First-principles data

According to r²SCAN, GeO6Si2 (space group C2) (+1.5% [001] uniaxial strain) has an electron band mass of 0.53 m_e.

According to GGA-PBEsol, iron monoaluminide (FeAl) (space group Pm-3m) (under an applied pressure of 2.5 GPa) has a V/N of 11.4 Å^3/atom. In experiments on FeAl (Pm-3m) at ambient pressure, the volume is 12.32 Å³/atom (diffraction).

At the LDA level, Sr2RuTaO6 (space group P4/mmm) shows a total magnetic moment per atom of 0.08 Bohr magnetons per atom.

At the PET-MAD-S 1.6 (machine-learned potential) level, the Ag-In-Sn compound Ag5In4Sn (space group Cm) (biaxially strained by +1% in the (010) plane) shows a V/N of 21.6 Å^3/atom.